SnTiBa2O6 (P4/mmm) by LDA -> cell volume per atom 13 Å³ per atom
In6P5As (Cm) by MACE-MPA-0+D3(BJ) (machine-learned potential) -> cell volume per atom 26 Å³ per atom
SnZnCu2S4 (I-4) by GGA-PBEsol -> cell volume per atom 19 Å³ per atom; vs experiment: volume = 20.02 Å³/atom (293 K, diffraction)
Ta2LaCeSe2 (P4mm) by SevenNet-l3i5 (machine-learned potential) -> cell volume per atom 26 Å³ per atom
HfGeZr2O8 (P1), 2 + 2 superlattice by GGA-PBE -> cell volume per atom 11 Å³ per atom
ordered Mo0.5W0.5SSe (P-6m2), 1 + 1 superlattice by PET-OMAD-S+D3(BJ) (machine-learned potential) -> cell volume per atom 17 Å³ per atom
ordered W0.5Mo0.5Se2 (P-6m2) by GFN1-xTB (tight binding) -> cell volume per atom 19 Å³ per atom
ordered BaSn0.5Ge0.5O3 (P4/mmm), 2 + 2 superlattice by GGA-PBEsol -> cell volume per atom 13 Å³ per atom
SnTiO4 (Pmma), 2 + 2 superlattice by GGA-PBEsol -> cell volume per atom 13 Å³ per atom
WCs2Br3Cl3 (R-3m), 2 + 2 superlattice by GGA-PBEsol -> cell volume per atom 31 Å³ per atom
InAlSb2 (R3m) by GGA-PBE -> cell volume per atom 33 Å³ per atom
ordered Al0.5Ga0.5N (P3m1), 1 + 1 superlattice by PET-MAD-S 1.6 (machine-learned potential) -> cell volume per atom 11 Å³ per atom
wurtzite ZnTe (P63mc) by MACE-MPA-0 (machine-learned potential) -> cell volume per atom 30 Å³ per atom; vs experiment: volume = 27.59 Å³/atom (diffraction)
ordered Cd0.5Mg0.5S0.5Se0.5 (P3m1) by GGA-PBEsol -> cell volume per atom 25 Å³ per atom
ordered Cd0.25Hg0.25Zn0.5S0.5Se0.5 (P3m1), 1 + 1 superlattice by r²SCAN -> cell volume per atom 24 Å³ per atom
PdCo (P-6m2) by PBE+D2 -> cell volume per atom 13 Å³ per atom
ordered WSi0.5Ge0.5 (Pmm2) by MACE-MPA-0 (machine-learned potential) -> cell volume per atom 15 Å³ per atom
chalcopyrite ZnGeAs2 (I-42d) by CHGNet 0.3.0 (machine-learned potential) -> cell volume per atom 24 Å³ per atom; vs experiment: volume = 22.40 Å³/atom (diffraction)
AgCd (P-3m1), 2 + 2 superlattice by LDA -> cell volume per atom 18 Å³ per atom; vs experiment: AgCd (Pm-3m): volume = 18.46 Å³/atom (diffraction)
chalcopyrite AgGaSe2 (I-42d) by PET-MAD-S 1.6 (machine-learned potential) -> cell volume per atom 25 Å³ per atom; vs experiment: volume = 24.42 Å³/atom (diffraction)
SnAgNi2 (Fm-3m) by SevenNet-l3i5 (machine-learned potential) -> cell volume per atom 15 Å³ per atom
Ni2CoFeMn (Pm), 1 + 1 superlattice by GGA-PBE -> cell volume per atom 12 Å³ per atom
TiTa2VC2 (Pm) by PET-MAD-S 1.6 (machine-learned potential) -> cell volume per atom 13 Å³ per atom
ScNbO4 (Cmmm) by SevenNet-0 (machine-learned potential) -> cell volume per atom 12 Å³ per atom